Computed values

r²SCAN+D3(BJ)-ATM gives orthorhombic SrCu₃S₄ in Cmmm a volume per atom of 21 Å³/atom.
SevenNet-l3i5 (machine-learned potential) gives α-TeO₂ ((110)-plane biaxial strain: -2%) a volume per atom of 15 Å³/atom. Measurements on unstrained TeO2 (P41212) find a volume of 14.70 Å³/atom (diffraction).
MACE-MPA-0 (machine-learned potential) predicts that Zr2InN in P63/mmc has a volume per atom of 18 Å³/atom.
r²SCAN+D3(BJ) predicts that rhombohedral GeBiTe₃ in R-3 has a volume per atom of 34 Å³/atom.
HSE06 gives HfZr2C3 in P3m1 a volume per atom of 16 Å³/atom.
r2SCAN predicts that cubic ordered AlSb₀.₇₅As₀.₂₅ in Pm-3m has a volume per atom of 22 Å³/atom.
PBEsol predicts that In4HgSeTe2 in P2/m (at 1 GPa) has a volume per atom of 27 Å³/atom.
PBEsol gives tetragonal ordered Si₀.₅Ge₀.₁Sn₀.₄ in I-4m2 a volume per atom of 26 Å³/atom.